Calculated properties

Task: estimate the revPBE result for B20 cobalt monosilicide.
Answer: elastic stiffness c33 353 GPa, elastic stiffness c44 117 GPa and elastic stiffness c66 117 GPa
As measured, it has a C44 of 115.9 GPa (single crystal, 300 K).

Task: estimate the revTPSS result for zircon-type yttrium chromate(V).
Answer: elastic stiffness c33 298 GPa, elastic stiffness c44 44.6 GPa and elastic stiffness c66 11.2 GPa

Task: estimate the r2SCAN+rVV10 result for zircon-type terbium phosphate.
Answer: elastic stiffness c33 387 GPa, elastic stiffness c44 76.5 GPa and elastic stiffness c66 15.6 GPa

Task: estimate the revPBE result for vaesite (nickel disulfide).
Answer: elastic stiffness c33 139 GPa, elastic stiffness c44 54.3 GPa and elastic stiffness c66 54.3 GPa